r2SCAN+rVV10 gives Mg₆Zr₄As₃Se₇ (space group P3̄m1, trigonal) a magnetic moment of 0.0 Bohr magnetons per atom.
HSE06 predicts that CsVF3 (space group R-3m) has an average volume per atom of 18 Å³/atom.
r2SCAN+U predicts that NaV₂F₆ (space group P3̄1c, trigonal) has a maximum local magnetic moment of 2.20 μ_B, a magnetic polarization J of 0.54 T and a lowest energy among non-FM spin configurations, referenced to FM of 9 meV per magnetic atom.
r2SCAN predicts that CaBr₂F₈ (space group P4/mcc, tetragonal) has a magnetic moment of 0.0 Bohr magnetons per atom.
PBE against the same mixture gives SrCa2Zr2O7 (space group Cmc21) (compare: mixture) a PBE energy relative to the mixture of competing phases of 17 meV per atom.
PBE gives HgCd₂I₆ (space group F222, orthorhombic) a magnetic moment of 0.0 Bohr magnetons per atom.
PBEsol predicts that MnB₂O₄ (space group I4̄2d, tetragonal) has a frontier d-band width W of 1.63 eV, a magnitude of the largest tight-binding hopping matrix element of the frontier d bands of 0.121 eV and an energy spread of the frontier d-orbital levels of 0.72 eV.
HSE06 predicts that lithium zinc nitride (space group Pnma, orthorhombic) has a magnetic moment of 0.0 Bohr magnetons per atom.
r2SCAN gives YRh₂B₂C (space group I4/mmm, tetragonal) (no spin) an average volume per atom of 12 Å³/atom.
PBEsol+U+V predicts that SrNiTeO₆ (space group P312, trigonal) (element: Ni) has an average linear-response Hubbard U of 9.78 eV, a mean linear-response V (metal–ligand) of 1.22 eV and a d-projected weight at the valence-band maximum (VBM) within PBEsol+U+V of 3 %.
r2SCAN predicts that CuNi₄O₈ (space group Cm, monoclinic) has a maximum local magnetic moment of 1.50 μ_B, a magnetic polarization J of 0.00 T and a lowest energy among non-FM spin configurations, referenced to FM of -48 meV per magnetic atom.
r2SCAN predicts that IrPTe (space group P2₁3, cubic) has a crystal density of 10.45 g/cm^3 and a crystal binding energy relative to isolated atoms of 4.84 eV per atom.
r2SCAN predicts that K2Ga2Ti3O10 (space group R3) has an average volume per atom of 12 Å³/atom.
r2SCAN gives silver chromium disulfide (space group R3̄m, rhombohedral) a magnetic moment of 0.0 Bohr magnetons per atom.
r2SCAN+U+rVV10 gives potassium trichloronickelate(II) (space group I4/mcm, tetragonal) a computed lowest direct bandgap of 2.72 eV.
Experiment gives BaSiF6 (R-3m) a formation enthalpy of -2952 kJ/mol (standard-value table reproduced from Lange's Handbook). PBE0 predicts that barium fluosilicate (space group F4̄3m, cubic) has a ΔEf of -3.7 eV per atom.